Computed values

We ran HSE12s on tetragonal Pb1 Pt2 Si1 Ti2 (space group P-4m2, No. 115) and found that its calculated minimum vertical band gap is 1.135 eV. When Bi5SbAs3Se3 (space group Cm) is calculated with BEEF-vdW (remark: doubtful: it includes the strain energy of another functional's geometry), the ΔHf is -0.03 eV per atom. We ran HSE06 on trigonal In7 Zn2 (space group P-31m, No. 162) and found that its ΔHf is 0.05 eV per atom. We ran HSE06+D3(BJ) on monoclinic Hf2 S5 Se1 Ti1 (space group Cm, No. 8) (+3% uniaxial strain along [100]) and found that its calculated minimum vertical band gap is 1.154 eV, its total energy per atom referenced to zero strain is 2.304 meV atom⁻¹ and its uniaxial tensile stress (negative in compression) is 1.118 GPa. When hexagonal In1 Zr5 (space group P-62m, No. 189) is calculated with HSE06, the calculated bandgap is 0.00 eV. We ran HSE06 on orthorhombic Mg5 Y1 (space group Cmmm, No. 65) (+1.2% shear strain between [001] and [100]) (remark: without LO-TO splitting) and found that its maximum zone-center phonon frequency (no LO-TO splitting) is 236 cm⁻¹. We ran MACE-MPA-0 (machine-learned potential) on NbAgRu (space group P63/mmc) (remark: doubtful: the cell is unstable against strain in DFT) and found that its C11 is 196.9 GPa, its C12 is 228.9 GPa, its C13 is 80.92 GPa, its C33 is 339.1 GPa and its C44 is 7.66 GPa. We ran HSE06 on BaAlGaPo4 (space group I222) and found that its calculated bandgap is 0.98 eV. When Cu2ZnSiS4 (space group Pc) (-1% uniaxial strain along [100]) is calculated with DD-RSH-CAM, the calculated minimum vertical band gap is 3.727 eV. As measured, unstrained Cu2ZnSiS4 (wurtz-stannite, Pmn21) has a smallest direct gap of 3.39 eV (single crystal, E perpendicular to c, extrapolated to 0 K, piezoreflectance). We ran r2SCAN on tetragonal Ga1 Li1 Pd1 Zr1 (space group I-4m2, No. 119) and found that its maximum phonon frequency at Γ (simulation cell) is 405.2 cm⁻¹. When rhombohedral Cl2 F2 La2 Se1 (space group R-3m, No. 166) (-1.2% uniaxial strain along [1-100]) is calculated with HSE06+D3(BJ), the lowest zone-centre optic mode frequency (negative when imaginary) is 58.99 cm⁻¹. When La3C2 (space group P-3m1) is calculated with rev-vdW-DF2, the cell volume per atom is 24.8 Å3/atom. When Mn2N (space group P63/mmc) (at 6 GPa) is calculated with HSE06, the lowest zone-centre optic mode frequency (negative when imaginary) is 171.9 cm⁻¹. When α′-Ag3In (space group Pm-3m, No. 221) (+1% uniaxial strain along [111], other dimensions held) is calculated with PBEsol (remark: doubtful: the k-mesh, or the interpolation on it, may be too coarse), the total energy per atom referenced to zero strain is 0.524 meV atom⁻¹ and the uniaxial tensile stress (negative in compression) is 1.135 GPa. When 3R-NbSe2 (space group R3m) (-1% uniaxial strain along [11-20]) is calculated with optB88-vdW (remark: without LO-TO splitting), the maximum zone-center phonon frequency (no LO-TO splitting) is 273 cm⁻¹. We ran HSE06 on tetragonal La1 Sc2 Si3 (space group P4/mmm, No. 123) (remark: doubtful: the cell is unstable against strain in DFT) and found that its bulk modulus K is 82 GPa. We ran r2SCAN on RuPSe (space group P21/c) (at 3 GPa) (remark: without LO-TO splitting) and found that its maximum zone-center phonon frequency (no LO-TO splitting) is 393 cm⁻¹. When orthorhombic Ca1 Ga2 Se2 Te2 (space group Cccm, No. 66) is calculated with r2SCAN, the ΔHf is -0.97 eV per atom. We ran PBEsol on cubic Cu2 Sc1 Zn1 (space group Fm-3m, No. 225) and found that its mean density of states in a window of roughly ±0.2 eV centred on EF is 0.599 states/eV per atom, its mean magnitude of the group velocity on the Fermi surface is 4.972 10⁵ m/s, its ħω_p (directional average) is 5.553 eV and its product of resistivity and electron mean free path, averaged over directions is 8.885 10⁻¹⁶ Ω m². When rhombohedral Br2 Cs4 N1 Na1 (space group R-3m, No. 166) is calculated with MACE-MPA-0 (machine-learned potential), the ΔHf is -0.57 eV per atom. We ran MS0 on orthorhombic Mg5 S2 Se1 Te2 (space group Imm2, No. 44) and found that its ΔHf is -1.28 eV per atom. When cubic ordered Mg0.25Zn0.75Te (space group P-43m, No. 215) (+3% biaxial strain in the (110) plane) is calculated with r2SCAN, the lowest zone-centre optic mode frequency (negative when imaginary) is 57.94 cm⁻¹, the relative permittivity εr (electronic contribution, averaged over directions) is 7.107 and the mean long-wavelength refractive index is 2.666. When InGaAlN3 (space group Cm) is calculated with LDA, the calculated minimum vertical band gap is 1.283 eV. We ran PBEsol on tetragonal H1 O2 Pb1 V1 (space group P4/mmm, No. 123) (remark: not the ground state; doubtful) and found that its cell volume per atom is 11.4 Å3/atom. When CsRbThGeS4 (space group P2/m) is calculated with PBEsol, the cell volume per atom is 28.3 Å3/atom. When cubic Nb3 Rh1 (space group Pm-3n, No. 223) is calculated with mBEEF, the cell volume per atom is 16.7 Å3/atom. In experiments on Nb3 Rh1 (Pm-3n), the volume is 16.73 Å³/atom (diffraction). When Tl2ZrCl4IBr (space group Cm) (+1.5% biaxial strain in the (001) plane) is calculated with r2SCAN, the total energy per atom referenced to zero strain is 1.121 meV atom⁻¹ and the ⟨σ∥⟩ (tension positive) is 0.357 GPa. When orthorhombic Ag1 Au3 P2 Sb2 Sr4 (space group Imm2, No. 44) is calculated with HSE12s, the cell volume per atom is 25.9 Å3/atom. We ran MS2 on CsCl-type RuSi (space group Pm-3m) (-1.2% uniaxial strain along [111]) and found that its mean density of states in a window of roughly ±0.2 eV centred on EF is 0.116 states/eV per atom. When orthorhombic Co4 Pt1 (space group Immm, No. 71) is calculated with EAM (force field), the GH is 54.36 GPa, the VRH Young's modulus is 148.5 GPa, the ν (Hill average) is 0.366, the speed of sound (longitudinal, polycrystalline) is 4.599 km s⁻¹, the transverse sound velocity vt of the polycrystalline aggregate is 2.114 km s⁻¹ and the Debye temperature from elastic wave velocities is 311.8 K. We ran PET-OMAD-S (machine-learned potential) on Ti4IrPt3Ge4 (space group P-43m) and found that its cell volume per atom is 17.2 Å3/atom. We ran r2SCAN+rVV10 on trigonal Al1 Sn1 Te3 (space group P-31m, No. 162) (+2% biaxial strain in the (0001) plane, other dimensions held) and found that its lowest zone-centre optic mode frequency (negative when imaginary) is 35.12 cm⁻¹.